Relaxed structures from a DFT study of Zn on Si's site in ZrSiO4 (I41/amd)

They can include metastable forms and reference structures, such as a clean host or a free molecule. Learned potentials proposed many of the starting structures, and made any amorphous part.

A periodic cell (O168Si41ZnZr42, charge -1, atomic moments summing to 0.9 μB), relaxed in r2SCAN:
252
Lattice="-13.2452 0 5.988 -6.6226 -13.2452 0 3.3113 3.3113 14.9701" pbc="T T T"
O -4.529 -8.269 0.313
Si -3.309 -4.967 0.749
O -6.533 -12.879 0.949
O -6.713 -10.3 0.948
O -9.909 -12.804 1.832
O -3.312 -6.188 1.821
O -3.308 -3.745 1.82
Zn -6.625 -11.59 2.245
Si -6.622 -4.964 2.242
Zr -3.295 -1.643 2.246
O -7.848 -8.291 2.672
O -5.409 -8.302 2.658
O -5.394 -1.651 2.67
O -1.212 -1.632 2.659
O -12.037 -11.585 3.325
O -7.841 -4.962 3.316
O -5.401 -4.962 3.314
O -7.913 -11.502 3.543
Si -6.623 -8.288 3.738
Zr -9.932 -4.969 3.74
Zr -3.31 -4.967 3.738
Si -6.614 -1.654 3.743
Zr -9.922 -11.58 3.788
O -9.968 -9.485 4.179
O -9.931 -7.051 4.174
O -3.32 -7.056 4.169
O -9.918 -2.878 4.157
O -3.301 -2.877 4.169
O -3.318 -0.44 4.178
O -13.247 -9.498 4.818
O -6.599 -9.477 4.843
O -13.244 -7.062 4.816
O -6.621 -7.053 4.8
O -6.615 -2.876 4.812
O -0.022 -0.458 4.845
O -6.621 -0.437 4.817
Zr -13.253 -11.59 5.241
Si -9.941 -8.27 5.248
Zr -13.243 -4.974 5.245
Zr -6.622 -4.97 5.234
Si -9.923 -1.662 5.233
Si -3.31 -1.659 5.244
Zr -6.626 -11.59 5.268
O -17.758 -11.566 5.636
O -15.334 -11.588 5.679
O -11.177 -11.587 5.689
O -11.15 -4.967 5.664
O -8.712 -4.964 5.665
O -4.531 -4.964 5.661
O -2.089 -4.966 5.663
O -8.731 -11.604 5.756
O -15.337 -8.286 6.311
O -11.157 -8.267 6.324
O -8.721 -8.278 6.32
O -4.523 -8.272 6.325
O -11.139 -1.69 6.301
O -8.705 -1.655 6.307
O -4.532 -1.662 6.316
O -2.098 -1.662 6.325
Si -16.569 -11.589 6.742
Zr -13.249 -8.284 6.742
Zr -6.622 -8.283 6.733
Si -9.932 -4.964 6.738
Si -3.311 -4.966 6.731
Zr -6.622 -1.657 6.739
Zr -13.233 -1.643 6.695
Si -9.969 -11.591 6.774
O -13.248 -10.371 7.171
O -6.63 -10.359 7.187
O -13.246 -6.198 7.165
O -6.627 -6.188 7.154
O -13.24 -3.761 7.157
O -6.626 -3.748 7.157
O -6.623 0.432 7.169
O -0.002 0.425 7.188
O -16.584 -10.375 7.821
O -9.97 -10.368 7.842
O -9.934 -6.184 7.81
O -3.308 -6.184 7.803
O -9.929 -3.747 7.813
O -3.314 -3.747 7.805
O -9.949 0.43 7.806
O -3.356 0.434 7.845
Si -13.249 -11.593 8.241
Zr -16.57 -8.289 8.234
Zr -9.936 -8.277 8.243
Zr -3.31 -8.277 8.237
Si -13.244 -4.972 8.231
Si -6.626 -4.969 8.226
Zr -3.313 -1.653 8.241
Zr -9.94 -1.648 8.234
Si -0.003 1.656 8.241
O -14.471 -8.281 8.661
O -12.028 -8.278 8.667
O -7.846 -8.273 8.662
O -5.403 -8.273 8.661
O -7.844 -1.661 8.656
O -5.405 -1.659 8.662
O -1.221 -1.661 8.661
O -12.018 -1.643 8.661
O -14.461 -11.595 9.315
O -12.029 -11.589 9.317
O -14.464 -4.973 9.304
O -12.025 -4.976 9.306
O -7.843 -4.969 9.302
O -5.405 -4.97 9.294
O -1.224 1.653 9.314
O 1.222 1.658 9.304
O -18.582 -11.682 9.53
Si -13.252 -8.279 9.733
Si -6.625 -8.277 9.73
Zr -9.934 -4.966 9.73
Zr -3.31 -4.961 9.712
Si -6.627 -1.657 9.73
Si 0.002 -1.657 9.728
Si -13.243 -1.646 9.726
Zr -3.316 1.658 9.749
Zr -16.574 -11.6 9.773
O -3.309 -7.053 10.146
O -3.313 -2.867 10.146
O -16.55 -9.495 10.166
O -9.931 -9.494 10.169
O -9.933 -7.056 10.16
O -9.935 -2.885 10.162
O -9.9 -0.45 10.166
O -3.31 -0.432 10.166
O -13.246 -9.496 10.808
O -6.627 -9.498 10.8
O -13.25 -7.059 10.804
O -6.628 -7.056 10.8
O -13.244 -2.882 10.788
O -6.629 -2.877 10.8
O -6.623 -0.44 10.806
O -0.001 -0.438 10.801
Si -16.556 -8.275 11.232
Si -9.932 -8.273 11.235
Si -3.313 -8.274 11.219
Zr -13.244 -4.964 11.223
Zr -6.623 -4.968 11.219
Si -9.928 -1.665 11.233
Si -3.31 -1.655 11.229
Zr -6.622 1.654 11.226
Zr 0 1.654 11.222
O -4.531 -4.93 11.619
O -2.088 -4.921 11.614
O 2.091 1.609 11.623
O -17.763 -11.577 11.741
O -15.316 -11.594 11.674
O -11.154 -4.97 11.652
O -8.715 -4.969 11.651
O -4.531 1.658 11.66
O -2.091 1.655 11.659
O -15.333 -8.273 12.302
O -11.153 -8.273 12.304
O -8.713 -8.272 12.307
O -4.543 -8.27 12.273
O -11.148 -1.657 12.305
O -8.711 -1.668 12.309
O -4.531 -1.655 12.298
O -2.089 -1.657 12.298
Zr -13.244 -8.277 12.727
Zr -6.618 -8.281 12.729
Si -9.934 -4.97 12.723
Si -3.307 -4.932 12.686
Zr -13.247 -1.652 12.72
Zr -6.621 -1.657 12.725
Zr 0.002 -1.657 12.722
Si -3.309 1.658 12.73
Si -9.902 1.658 12.757
O -6.625 -10.377 13.136
O -13.238 -6.187 13.145
O -6.622 -6.182 13.143
O -13.239 -3.746 13.142
O -6.633 -3.747 13.139
O -0.002 0.432 13.146
O -13.234 -10.369 13.153
O -6.612 0.433 13.153
O -3.297 -6.17 13.704
O -16.512 -10.368 13.826
O -9.932 -10.366 13.799
O -9.934 -6.189 13.796
O -9.934 -3.751 13.796
O -3.313 -3.725 13.773
O -9.896 0.432 13.823
O -3.309 0.438 13.799
Zr -9.931 -8.277 14.227
Zr -3.312 -8.277 14.192
Si -13.239 -4.965 14.214
Si -6.631 -4.963 14.215
Zr -9.932 -1.662 14.227
Zr -3.309 -1.653 14.226
Si -6.61 1.655 14.222
Si 0.001 1.655 14.216
O -14.462 -8.274 14.646
O -12.024 -8.278 14.647
O -5.424 -8.302 14.618
O -12.023 -1.661 14.648
O -7.838 -1.666 14.648
O -5.402 -1.657 14.644
O -1.217 -1.651 14.646
O -7.849 -8.279 14.662
O -14.461 -4.965 15.279
O -12.022 -4.965 15.289
O -7.85 -4.97 15.288
O -5.416 -4.934 15.283
O 1.219 1.647 15.284
O -7.827 1.653 15.295
O -5.391 1.655 15.294
O -1.217 1.665 15.291
Si -13.244 -8.278 15.719
Si -6.613 -8.279 15.724
Zr -9.932 -4.971 15.718
Zr -3.322 -4.982 15.673
Si -6.619 -1.661 15.719
Zr -9.927 1.649 15.719
Zr -3.303 1.66 15.723
O -16.558 -9.498 16.144
O -9.939 -9.495 16.148
O -9.943 -7.059 16.146
O -9.932 -2.885 16.142
O -3.314 -2.863 16.136
O -9.931 -0.451 16.142
O -3.309 -0.426 16.146
O -13.241 -9.5 16.787
O -13.243 -7.055 16.785
O -6.61 -7.053 16.789
O -13.24 -2.876 16.788
O -6.622 -2.878 16.794
O -6.616 -0.439 16.786
Si -9.939 -8.276 17.223
Zr -13.243 -4.966 17.206
Zr -6.615 -4.975 17.217
Si -9.932 -1.666 17.216
Zr -6.615 1.654 17.209
O -11.15 -4.967 17.639
O -8.713 -4.966 17.638
O -8.709 1.617 17.614
O -4.523 1.658 17.64
O -15.328 -8.276 18.261
O -11.165 -8.278 18.289
O -11.153 -1.667 18.286
O -8.711 -1.667 18.286
Zr -13.253 -8.276 18.716
Si -9.931 -4.97 18.713
Si -9.935 1.62 18.681
O -13.241 -6.178 19.123
O -13.24 -3.745 19.133
O -6.622 2.87 19.131
O -9.947 2.86 19.696
O -9.929 0.412 19.765
Si -13.244 -4.966 20.205
O -12.025 -1.661 20.633

A periodic cell (O64Si15ZnZr16, net moment 2 μB), relaxed in HSE06 with forces of up to 0.11 eV/Å left:
96
Lattice="6.6226 -6.6226 5.988 6.6226 6.6226 5.988 -6.6226 -6.6226 5.988" pbc="T T T"
O -1.21 -1.635 2.648
O 1.209 -1.637 2.65
Si -0.001 -1.649 3.733
Zr 3.29 1.654 3.81
O 3.322 -2.885 4.172
O 3.339 -0.456 4.171
O -0.003 -2.884 4.795
O 0 -0.469 4.842
Si 3.32 -1.667 5.242
Zr 0 -4.968 5.254
O -4.589 -4.971 5.699
O -2.133 -4.968 5.667
O 2.123 -4.968 5.67
O 4.576 -4.97 5.687
O 4.564 1.654 5.685
O 2.123 1.654 5.777
O 2.111 -1.663 6.319
O 4.547 -1.665 6.306
Zr -0.001 -1.662 6.711
Zr 6.621 -1.544 6.683
Zr 6.622 4.858 6.689
Si -3.342 -4.969 6.757
Si 3.337 -4.969 6.754
Si 3.363 1.654 6.783
O 6.616 -6.248 6.972
O 6.613 -3.677 6.95
O -0.002 -6.176 7.134
O -0.002 -3.758 7.134
O 6.622 0.455 7.169
O 6.621 2.858 7.169
O -3.349 -6.19 7.817
O 3.352 -6.189 7.816
O -3.353 -3.747 7.817
O 3.354 -3.748 7.816
O 3.38 0.432 7.85
O 3.38 2.877 7.849
Zr -3.314 -8.266 8.239
Zr 3.312 -8.266 8.239
Si 0.002 -4.967 8.222
Zr 3.312 -1.67 8.239
Zn 6.647 -4.925 8.305
Si 6.622 1.656 8.255
O -1.219 -8.244 8.621
O 1.219 -8.241 8.619
O -1.22 -1.688 8.624
O 1.219 -1.691 8.623
O 5.413 -1.679 8.635
O 7.831 -1.678 8.636
O -1.211 -4.967 9.295
O 1.218 -4.967 9.291
O 5.412 1.655 9.331
O 7.834 1.655 9.328
O 5.317 -4.972 9.546
O 7.946 -4.978 9.562
Si 0.001 -8.253 9.682
Si 0 -1.678 9.685
Si 6.622 -1.663 9.72
Zr 3.327 1.654 9.736
Zr 9.916 1.654 9.737
Zr 3.347 -4.969 9.789
O 3.297 -9.506 10.162
O 3.287 -7.079 10.156
O 3.287 -2.858 10.156
O 9.961 -2.859 10.159
O 3.297 -0.43 10.161
O 9.944 -0.43 10.159
O 0.003 -9.479 10.717
O 0.003 -0.454 10.726
O -0.001 -7.045 10.779
O -0.001 -2.887 10.781
O 6.624 -2.847 10.825
O 6.62 -0.43 10.783
Zr -0.006 -11.589 11.087
Si 3.3 -8.288 11.23
Zr 0.007 -4.965 11.183
Zr 6.625 -4.971 11.24
Si 3.3 -1.649 11.23
Si 9.943 -1.647 11.229
O 2.063 -4.968 11.671
O 4.503 -4.969 11.753
O 2.075 -8.287 12.295
O 4.51 -8.285 12.308
O 4.51 -1.653 12.306
O 8.734 -1.652 12.306
O 2.075 -1.648 12.296
O 11.17 -1.646 12.294
Zr 6.623 -1.651 12.696
Si 3.266 -4.969 12.765
O 6.623 -6.201 13.148
O 6.623 -3.734 13.148
O 3.25 -6.189 13.835
O 3.251 -3.747 13.835
Zr 3.308 -8.294 14.228
Si 6.625 -4.967 14.186
O 5.398 -4.968 15.257
O 7.849 -4.968 15.259

A periodic cell (O64Si15ZnZr16, charge -2), relaxed in HSE06:
96
Lattice="6.6226 -6.6226 5.988 6.6226 6.6226 5.988 -6.6226 -6.6226 5.988" pbc="T T T"
O -1.222 -1.632 2.672
O 1.222 -1.631 2.672
Si 0 -1.647 3.733
Zr 3.26 1.655 3.807
O 3.311 -2.872 4.17
O 3.33 -0.449 4.167
O 0 -2.879 4.8
O -0.001 -0.467 4.846
Zr 0 -4.968 5.24
Si 3.312 -1.656 5.24
O -4.501 -4.969 5.635
O 4.501 -4.967 5.635
O -2.089 -4.967 5.68
O 2.089 -4.968 5.679
O 4.547 1.655 5.69
O 2.111 1.656 5.788
O 2.096 -1.657 6.309
O 4.518 -1.639 6.313
Si -3.32 -4.968 6.747
Si 3.321 -4.968 6.747
Zr 0 -1.658 6.72
Zr 6.623 -1.707 6.672
Zr 6.623 5.02 6.673
Si 3.353 1.655 6.789
O 6.621 -6.285 6.915
O 6.624 -3.648 6.913
O 0 -6.178 7.142
O 0.001 -3.757 7.142
O 6.623 0.438 7.169
O 6.623 2.874 7.169
O -3.334 -6.19 7.808
O 3.336 -6.19 7.808
O -3.337 -3.746 7.808
O 3.337 -3.746 7.808
O 3.362 0.432 7.853
O 3.363 2.879 7.853
Zr -3.325 -8.265 8.234
Zr 3.326 -8.265 8.234
Si 0.001 -4.967 8.235
Zn 6.624 -4.963 8.234
Zr 3.326 -1.67 8.234
Si 6.623 1.656 8.233
O -1.223 -8.228 8.614
O 1.224 -8.227 8.615
O -1.223 -1.707 8.615
O 1.224 -1.707 8.615
O 5.401 -1.681 8.66
O 7.845 -1.68 8.66
O -1.218 -4.967 9.298
O 1.218 -4.967 9.298
O 5.412 1.655 9.325
O 7.833 1.655 9.325
O 5.305 -4.969 9.554
O 7.942 -4.973 9.554
Si 0 -8.237 9.678
Si 0 -1.698 9.679
Si 6.623 -1.665 9.721
Zr 3.313 1.655 9.748
Zr 9.933 1.655 9.748
Zr 3.364 -4.968 9.795
O 3.312 -9.494 10.158
O 3.295 -7.072 10.155
O 3.294 -2.863 10.155
O 9.951 -2.863 10.155
O 3.313 -0.441 10.158
O 9.934 -0.441 10.158
O 0 -9.479 10.679
O 0.001 -0.455 10.68
O 0 -7.044 10.778
O 0 -2.891 10.778
O 6.624 -2.847 10.831
O 6.623 -0.435 10.789
Zr 0 -11.59 11.232
Si 3.312 -8.279 11.228
Zr 0 -4.967 11.228
Zr 6.623 -4.969 11.223
Si 3.312 -1.656 11.228
Si 9.934 -1.656 11.228
O 2.077 -4.968 11.678
O 4.513 -4.967 11.776
O 2.105 -8.261 12.301
O 4.527 -8.28 12.298
O 2.105 -1.673 12.301
O 4.527 -1.656 12.297
O 8.719 -1.656 12.298
O 11.141 -1.674 12.301
Zr 6.623 -1.655 12.707
Si 3.27 -4.968 12.777
O 6.623 -6.201 13.168
O 6.623 -3.734 13.168
O 3.26 -6.191 13.841
O 3.26 -3.744 13.841
Zr 3.297 -8.293 14.222
Si 6.623 -4.967 14.222
O 5.389 -4.967 15.275
O 7.857 -4.967 15.276

A periodic cell (O64Si15ZnZr16, charge -1, net moment 1 μB), relaxed in HSE06 with forces of up to 0.12 eV/Å left:
96
Lattice="6.6226 -6.6226 5.988 6.6226 6.6226 5.988 -6.6226 -6.6226 5.988" pbc="T T T"
O -1.204 -1.616 2.653
O 1.226 -1.641 2.678
Si 0.002 -1.645 3.74
Zr 3.293 1.641 3.78
O 3.317 -2.878 4.174
O 3.34 -0.452 4.162
O -0.004 -2.877 4.803
O -0.036 -0.461 4.847
Zr -0.001 -4.968 5.238
Si 3.311 -1.657 5.241
O 4.507 -5.004 5.633
O -4.506 -4.931 5.634
O -2.089 -4.963 5.679
O 2.091 -4.972 5.678
O 2.113 1.672 5.748
O 4.544 1.653 5.678
O 2.09 -1.651 6.307
O 4.517 -1.629 6.319
Si -3.322 -4.969 6.742
Si 3.323 -4.966 6.741
Zr -0.008 -1.659 6.725
Zr 6.611 -1.674 6.699
Zr 6.638 4.986 6.699
Si 3.346 1.662 6.774
O 6.741 -6.247 6.933
O 6.504 -3.687 6.932
O 0.004 -6.179 7.146
O -0.001 -3.756 7.146
O 6.618 0.439 7.167
O 6.629 2.872 7.167
O -3.326 -6.194 7.803
O 3.353 -6.172 7.827
O -3.353 -3.762 7.827
O 3.327 -3.742 7.803
O 3.344 0.441 7.842
O 3.359 2.884 7.84
Zr -3.313 -8.276 8.231
Zr 3.327 -8.264 8.236
Si 0.001 -4.967 8.231
Zn 6.627 -4.964 8.234
Zr 3.314 -1.659 8.236
Si 6.624 1.656 8.238
O -1.213 -8.246 8.627
O 1.229 -8.231 8.629
O -1.228 -1.704 8.629
O 1.215 -1.688 8.626
O 7.828 -1.697 8.642
O 5.398 -1.671 8.665
O -1.215 -4.973 9.303
O 1.217 -4.961 9.302
O 5.411 1.658 9.321
O 7.836 1.653 9.322
O 7.904 -5.089 9.537
O 5.344 -4.847 9.535
Si 0.007 -8.245 9.695
Si -0.006 -1.689 9.695
Si 6.622 -1.667 9.727
Zr 9.931 1.647 9.741
Zr 3.317 1.663 9.746
Zr 3.333 -4.954 9.771
O 3.323 -9.481 10.146
O 9.924 -0.454 10.146
O 3.311 -7.056 10.16
O 3.285 -2.861 10.15
O 9.936 -2.878 10.16
O 3.307 -0.434 10.162
O 0.017 -9.479 10.72
O -0.016 -0.456 10.72
O -0.002 -7.047 10.791
O 0.002 -2.888 10.791
O 6.661 -2.852 10.834
O 6.628 -0.435 10.791
Zr 0.001 -11.591 11.201
Si 3.308 -8.274 11.228
Zr 0.002 -4.966 11.229
Si 3.313 -1.655 11.228
Si 9.939 -1.66 11.229
Zr 6.623 -4.968 11.258
O 2.08 -4.965 11.666
O 4.512 -4.985 11.737
O 2.089 -8.277 12.296
O 4.514 -8.29 12.311
O 2.106 -1.683 12.306
O 4.535 -1.661 12.294
O 11.157 -1.658 12.297
O 8.733 -1.645 12.312
Zr 6.63 -1.653 12.712
Si 3.279 -4.974 12.762
O 6.622 -6.197 13.166
O 6.626 -3.737 13.166
O 3.264 -6.197 13.828
O 3.281 -3.753 13.83
Zr 3.297 -8.294 14.22
Si 6.623 -4.967 14.222
O 5.395 -4.969 15.279
O 7.852 -4.965 15.279

A periodic cell (O64Si15ZnZr16, net moment 2 μB), relaxed in DD-RSH-CAM:
96
Lattice="6.6226 -6.6226 5.988 6.6226 6.6226 5.988 -6.6226 -6.6226 5.988" pbc="T T T"
O -1.216 -1.61 2.667
O 1.216 -1.609 2.667
Si 0 -1.62 3.724
Zr 3.443 1.655 3.795
O 3.306 -2.844 4.161
O 3.307 -0.421 4.175
O 0 -2.824 4.812
O 0 -0.38 4.781
Zr 0 -4.967 5.225
Si 3.301 -1.642 5.237
O -4.489 -4.968 5.645
O 4.49 -4.968 5.645
O -2.089 -4.967 5.684
O 2.09 -4.968 5.684
O 4.537 1.655 5.691
O 2.116 1.655 5.758
O 2.09 -1.639 6.305
O 4.503 -1.629 6.309
Si -3.313 -4.968 6.749
Si 3.314 -4.967 6.749
Zr 0 -1.678 6.731
Zr 6.623 -1.692 6.66
Zr 6.623 5.003 6.66
Si 3.335 1.655 6.79
O 6.623 -6.292 6.893
O 6.623 -3.643 6.893
O 0 -6.17 7.137
O 0 -3.765 7.137
O 6.623 0.451 7.176
O 6.623 2.859 7.176
O -3.324 -6.17 7.831
O 3.325 -6.17 7.831
O -3.325 -3.765 7.831
O 3.325 -3.765 7.831
O 3.349 0.444 7.851
O 3.349 2.867 7.851
Zn 6.624 -4.968 8.143
Zr -3.328 -8.276 8.227
Zr 3.329 -8.276 8.227
Si 0 -4.967 8.21
Zr 3.328 -1.659 8.227
Si 6.623 1.655 8.248
O -1.214 -8.207 8.613
O 1.215 -8.207 8.613
O -1.214 -1.728 8.613
O 1.215 -1.728 8.613
O 5.407 -1.703 8.655
O 7.839 -1.703 8.655
O -1.192 -4.967 9.297
O 1.193 -4.967 9.297
O 5.422 1.655 9.338
O 7.824 1.655 9.338
O 5.329 -4.967 9.517
O 7.917 -4.969 9.518
Si 0 -8.222 9.68
Si 0 -1.713 9.68
Si 6.623 -1.692 9.712
Zr 3.18 -4.967 9.783
Zr 3.316 1.655 9.763
Zr 9.93 1.655 9.763
O 3.317 -9.467 10.149
O 3.317 -0.468 10.149
O 9.929 -0.468 10.149
O 3.316 -7.043 10.163
O 3.316 -2.891 10.163
O 9.93 -2.891 10.163
O 0 -9.453 10.682
O 0 -0.482 10.682
O 0 -7.028 10.776
O 0 -2.907 10.777
O 6.623 -2.933 10.769
O 6.623 -0.488 10.8
Zr 0 -11.59 11.218
Si 3.322 -8.265 11.225
Si 3.322 -1.67 11.226
Si 9.924 -1.67 11.225
Zr 0 -4.967 11.286
Zr 6.623 -4.967 11.393
O 2.086 -4.968 11.679
O 4.508 -4.968 11.746
O 2.12 -8.252 12.297
O 4.533 -8.262 12.293
O 2.12 -1.683 12.297
O 4.533 -1.673 12.293
O 8.713 -1.673 12.293
O 11.126 -1.683 12.297
Zr 6.623 -1.634 12.719
Si 3.288 -4.968 12.778
O 6.623 -6.184 13.194
O 6.623 -3.751 13.193
O 3.275 -6.179 13.839
O 3.275 -3.756 13.839
Zr 3.295 -8.281 14.215
Si 6.623 -4.967 14.268
O 5.396 -4.967 15.301
O 7.85 -4.967 15.302

A periodic cell (O64Si15ZnZr16, charge -1, net moment 1 μB), relaxed in DD-RSH-CAM with forces of up to 0.16 eV/Å left:
96
Lattice="6.6226 -6.6226 5.988 6.6226 6.6226 5.988 -6.6226 -6.6226 5.988" pbc="T T T"
O -1.21 -1.616 2.674
O 1.223 -1.623 2.671
Si 0.008 -1.637 3.731
Zr 3.419 1.656 3.795
O 3.317 -2.848 4.171
O 3.313 -0.43 4.169
O -0.003 -2.853 4.807
O 0.047 -0.439 4.824
Zr -0.004 -4.97 5.231
Si 3.313 -1.644 5.241
O -4.482 -4.968 5.636
O 4.494 -4.969 5.646
O -2.088 -4.969 5.683
O 2.095 -4.965 5.682
O 2.118 1.655 5.705
O 4.539 1.655 5.681
O 2.107 -1.657 6.311
O 4.516 -1.625 6.309
Si -3.313 -4.968 6.747
Zr 0.009 -1.664 6.724
Zr 6.63 -1.705 6.664
Zr 6.626 5.018 6.669
Si 3.315 -4.969 6.751
Si 3.319 1.656 6.762
O 6.636 -6.281 6.907
O 6.634 -3.646 6.898
O 0.012 -6.17 7.14
O 0.011 -3.764 7.14
O 6.628 0.447 7.172
O 6.629 2.864 7.172
O -3.317 -6.173 7.827
O 3.343 -6.181 7.815
O -3.314 -3.762 7.824
O 3.348 -3.756 7.816
O 3.333 0.443 7.83
O 3.332 2.867 7.831
Zr -3.321 -8.274 8.23
Zr 3.331 -8.267 8.231
Si 0.03 -4.967 8.222
Zn 6.38 -4.955 8.174
Zr 3.33 -1.667 8.234
Si 6.62 1.655 8.239
O -1.214 -8.214 8.614
O 1.217 -8.223 8.607
O -1.213 -1.717 8.616
O 1.217 -1.71 8.611
O 5.412 -1.697 8.66
O 7.846 -1.692 8.659
O -1.185 -4.969 9.293
O 1.22 -4.968 9.301
O 5.412 1.655 9.322
O 7.816 1.654 9.338
O 7.905 -4.966 9.431
O 5.29 -4.978 9.633
Si 0.005 -8.228 9.675
Si 0.004 -1.704 9.679
Si 6.63 -1.679 9.717
Zr 3.313 1.654 9.739
Zr 3.33 -4.969 9.814
Zr 9.926 1.654 9.766
O 3.323 -9.486 10.15
O 3.29 -7.074 10.162
O 3.292 -2.864 10.162
O 9.937 -2.881 10.158
O 9.938 -0.465 10.159
O 3.322 -0.45 10.15
O 0.007 -9.459 10.678
O 0.005 -0.476 10.687
O 0.004 -7.039 10.775
O 0.004 -2.894 10.778
O 6.666 -2.881 10.805
O 6.619 -0.464 10.794
Zr 0.013 -11.588 11.228
Si 3.32 -8.281 11.226
Si 3.318 -1.655 11.225
Si 9.935 -1.669 11.23
Zr 0.023 -4.965 11.257
Zr 6.543 -4.971 11.302
O 2.082 -4.968 11.689
O 4.493 -4.965 11.822
O 2.122 -8.273 12.302
O 4.531 -8.268 12.292
O 2.119 -1.662 12.302
O 4.529 -1.668 12.291
O 8.727 -1.658 12.296
O 11.139 -1.685 12.299
Zr 6.631 -1.648 12.71
Si 3.25 -4.967 12.807
O 6.611 -6.185 13.177
O 6.612 -3.748 13.176
O 3.244 -6.183 13.86
O 3.242 -3.751 13.86
Zr 3.301 -8.286 14.217
Si 6.613 -4.966 14.243
O 5.39 -4.966 15.291
O 7.841 -4.967 15.287

A periodic cell (O64Si15ZnZr16, charge -2), relaxed in DD-RSH-CAM with forces of up to 0.16 eV/Å left:
96
Lattice="6.6226 -6.6226 5.988 6.6226 6.6226 5.988 -6.6226 -6.6226 5.988" pbc="T T T"
O -1.214 -1.631 2.672
O 1.215 -1.63 2.672
Si 0 -1.65 3.733
Zr 3.259 1.655 3.814
O 3.31 -2.864 4.171
O 3.327 -0.456 4.168
O 0.001 -2.873 4.8
O -0.001 -0.477 4.844
Zr 0.001 -4.968 5.24
Si 3.312 -1.656 5.24
O -4.491 -4.969 5.637
O 4.492 -4.967 5.636
O -2.095 -4.967 5.679
O 2.096 -4.968 5.679
O 4.541 1.655 5.693
O 2.122 1.656 5.792
O 2.104 -1.658 6.309
O 4.511 -1.641 6.312
Si -3.318 -4.968 6.747
Si 3.318 -4.968 6.747
Zr 0.001 -1.657 6.72
Zr 6.623 -1.707 6.666
Zr 6.623 5.02 6.667
Si 3.356 1.655 6.792
O 6.622 -6.283 6.901
O 6.624 -3.65 6.9
O 0 -6.17 7.142
O 0 -3.765 7.142
O 6.623 0.446 7.169
O 6.623 2.865 7.17
O -3.335 -6.182 7.808
O 3.336 -6.182 7.808
O -3.338 -3.753 7.808
O 3.337 -3.753 7.808
O 3.363 0.439 7.855
O 3.364 2.871 7.855
Zr -3.325 -8.265 8.234
Zr 3.326 -8.265 8.233
Si 0 -4.968 8.234
Zn 6.624 -4.963 8.234
Zr 3.326 -1.67 8.234
Si 6.623 1.655 8.234
O -1.216 -8.227 8.612
O 1.216 -8.227 8.613
O -1.216 -1.708 8.613
O 1.217 -1.708 8.613
O 5.408 -1.681 8.66
O 7.837 -1.681 8.659
O -1.209 -4.967 9.298
O 1.209 -4.967 9.299
O 5.42 1.655 9.326
O 7.826 1.655 9.325
O 5.306 -4.969 9.567
O 7.94 -4.972 9.567
Si 0 -8.235 9.675
Si 0 -1.7 9.676
Si 6.623 -1.663 9.72
Zr 3.313 1.655 9.748
Zr 9.933 1.655 9.749
Zr 3.365 -4.967 9.801
O 3.313 -9.487 10.159
O 3.297 -7.079 10.155
O 3.297 -2.856 10.156
O 9.949 -2.856 10.155
O 3.313 -0.448 10.159
O 9.933 -0.448 10.159
O 0 -9.468 10.676
O 0.001 -0.466 10.676
O 0 -7.049 10.774
O 0 -2.885 10.774
O 6.624 -2.838 10.83
O 6.623 -0.441 10.789
Zr 0 -11.59 11.228
Si 3.312 -8.279 11.228
Zr 0 -4.966 11.228
Zr 6.623 -4.969 11.228
Si 3.312 -1.656 11.228
Si 9.934 -1.656 11.228
O 2.082 -4.968 11.681
O 4.501 -4.967 11.78
O 2.112 -8.263 12.3
O 4.519 -8.281 12.298
O 2.112 -1.67 12.3
O 4.52 -1.655 12.297
O 8.726 -1.655 12.297
O 11.134 -1.671 12.3
Zr 6.623 -1.656 12.707
Si 3.268 -4.968 12.78
O 6.623 -6.194 13.169
O 6.623 -3.741 13.169
O 3.26 -6.184 13.843
O 3.26 -3.751 13.843
Zr 3.297 -8.293 14.222
Si 6.623 -4.967 14.222
O 5.396 -4.967 15.274
O 7.85 -4.967 15.275
